When Pt5AgCu3Al3 in P2/m is calculated with MACE-MPA-0 (machine-learned potential), the heat of formation is -0.60 eV atom⁻¹.
We ran MACE-MPA-0 (machine-learned potential) on Zr2MnCoSe2 in R3m and found that its softest optical mode frequency at q = 0 (negative if unstable) is 79.40 cm⁻¹.
We ran DFT (PBE) on ordered Sn0.3125Si0.6875 in Pm and found that its heat of formation is 0.17 eV atom⁻¹.
We ran mBJ on MgGeAs2 (magnesium germanium arsenide) in Pna2_1 and found that its direction-averaged hole mass m_h (harmonic mean) is 0.318 m_0.
We ran Stillinger-Weber (force field) on Cd4ZnS2Te3 in R3m and found that its Voigt–Reuss–Hill shear modulus is 24.48 GPa, its VRH Young's modulus is 62.99 GPa, its stiffness matrix element C11 is 81.22 GPa, its stiffness matrix element C12 is 31.91 GPa, its stiffness matrix element C13 is 31.32 GPa and its stiffness matrix element C33 is 91.36 GPa.
When MnFeNi6 in P4/mmm (ε = +3% along [001], all other strain components zero) is calculated with DFT (LDA), the density of states within about 0.2 eV of the Fermi energy is 0.902 states/eV per atom, the electron spin polarization in an energy window around E_F is -17.51 %, the largest atomic spin magnetic moment is 3.029 μB, the energy difference ΔE with respect to the unstrained lattice is 8.900 meV atom⁻¹ and the σ (uniaxial, tension positive) is 9.134 GPa.
In the lab, Co (P63/mmc) shows a shear modulus of 80 GPa (298 K), a Young's modulus of 210 GPa (in tension) and a C11 of 307.1 GPa (hcp, single crystal, 298 K). We ran DFT (PBEsol) on hcp cobalt in P6_3/mmc and found that its density of states within about 0.2 eV of the Fermi energy is 0.852 states/eV per atom, its mean Fermi velocity ⟨v_F⟩ is 3.471 10⁵ m/s, its electron spin polarization in an energy window around E_F is -62.02 %, its Voigt–Reuss–Hill shear modulus is 120.1 GPa, its VRH Young's modulus is 310.0 GPa and its stiffness matrix element C11 is 413.0 GPa.
When HfSnO4 in Cmmm is calculated with DFT (PBEsol), the calculated E_g is 2.31 eV.
As measured, unstrained PbI2 (P-3m1) has an electronic permittivity of 6.1 (in the basal plane, infrared reflectivity) and a refractive index of 2.7. We ran PBE+D3(BJ) on 2H-PbI2 in P-3m1 (-2.25% biaxial strain in the (0001) plane) and found that its softest optical mode frequency at q = 0 (negative if unstable) is 64.91 cm⁻¹, its average ε_∞ is 6.367 and its polarization-averaged long-wavelength refractive index is 2.523.
When LuNbSe4 in P-6m2 (ε_biax = +1% in the (0001) plane) is calculated with PBE+rVV10L, the density of states within about 0.2 eV of the Fermi energy is 1.120 states/eV per atom.
When LiCl (Fm-3m) is measured, the band gap is 9.5 eV (approximate, exciton absorption not clearly separated, optical absorption). We ran vdW-DF on LiCl in I4/mmm and found that its calculated E_g is 5.66 eV.
When Mg6Zn2CN in P4/mmm (ε_biax = +1.6% in the (100) plane) is calculated with WC, the density of states within about 0.2 eV of the Fermi energy is 0.332 states/eV per atom.
We ran WC on a 2D form of GaTe (gallium telluride) (+3% in-plane biaxial strain) and found that its calculated E_g is 1.22 eV.
Experiment gives GeSe (Pnma) a volume of 22.57 Å³/atom (diffraction). We ran DFT (PBE) on rock-salt germanium selenide and found that its V/N is 22.7 Å³/atom.
We ran DFT (PBEsol) on LiAg2H6 in P321 and found that its density of states within about 0.2 eV of the Fermi energy is 0.112 states/eV per atom.
In experiments on unstrained MgO (Fm-3m), the band gap is 7.8 eV (direct). When MgO (magnesium oxide) (ε_biax = -1.2% in the (111) plane) is calculated with RPBE, the calculated E_g is 4.27 eV.